Simulation summary

We ran DFT-r2SCAN on SrInGeH [P3m1] and found that its calculated max. energy gap near E_F is 0.805 eV and its calculated gap between the highest occupied and lowest unoccupied levels is 0.805 eV.

When Pb_Li (site 1 of 2) in wurtz-kesterite Li2ZnGeSe4 (1 in 8) is calculated with DFT-HSE06, the calculated max. energy gap near E_F is 1.776 eV and the calculated gap between the highest occupied and lowest unoccupied levels is 0.000 eV. As measured, undoped Li2ZnGeSe4 (monoclinic, Pc) has a band gap of 2.5 eV (approximate value).

We ran DFT-HSE06 on neutral V_As in triclinic As2 Ba1 Se6 Te2 [P-1, no. 2] (33-atom cell) and found that its calculated max. energy gap near E_F is 0.261 eV and its calculated gap between the highest occupied and lowest unoccupied levels is 0.000 eV.

We ran DFT-HSE06 on Bi2Te2S [P-1] and found that its calculated max. energy gap near E_F is 0.813 eV and its calculated gap between the highest occupied and lowest unoccupied levels is 0.813 eV. As measured, Bi2Te2S (R-3m) has a band gap of 0.22 eV (polycrystal, from the Seebeck coefficient against temperature).